Simulation summary

* Gd3CuO6 in P-1, temperature: 300: Boltzmann equation in r²SCAN+U (remark: without scattering by spins) mean phonon thermal conductivity κph at room temperature calculated using r2SCAN with a Hubbard U correction 3.63 W/(m K), lowest directional κL at room temperature (r2SCAN+U, phonon BTE) 3.02 W/(m K), r2SCAN+U Boltzmann-transport phonon thermal conductivity anisotropy factor (highest/lowest direction) at room temperature 1.33
* Zr₆C₃O₂ in C2/m, no. 12: Meep, on r²SCAN wire-grid PER at 365 nm 18.3 dB, wire-grid polarizer transmittance at 365 nm 64 %
* MgZnTeS in P3m1, no. 156: r²SCAN+rVV10 total magnetic moment per atom 0.0 μ_B/atom
* Pr₂Rh₂Cu in Cmce, no. 64, (130) slab: r2SCAN surface energy σ 1.2 J/m2
* BaPdGe in P213: r2SCAN formation energy from the elements -0.8 eV/atom
* V3W in Fm-3m: r2SCAN mean atomic volume 14 A^3/atom
* NiWO₄ in P2₁/c, no. 14: r2SCAN site magnetic moment (max.) 1.62 Bohr magnetons, magnetisation μ0M 0.00 T, energy by which FM order is favored over the best competing order -12 meV per magnetic atom; vs experiment: NiWO4 (P2/c): ordered moment 2.25 μB (single crystal, for Ni, single-crystal neutron diffraction)
* Ag₂HgSiTe₃Se in Cm, no. 8, (001) slab: r²SCAN+rVV10 (remark: may be polar) surface energy σ 0.6 J/m2